When PbTiO3 (P4mm) is measured, the volume is 12.66 Å³/atom (90 K, diffraction). Within GGA-PBEsol, cubic lead titanate (#221) is found to have an atomic volume of 12.1 A^3/atom. ordered Sn0.4375Si0.5625 (#160) (-4.5% (0001) biaxial strain) was studied in GGA-PBEsol, where its atomic volume equals 24.4 A^3/atom. SrGeTeS6 (#163) was studied in GGA-PBE, where its atomic volume equals 25.7 A^3/atom. CdSnO2 (#99) was studied in LDA, where its atomic volume equals 16.2 A^3/atom.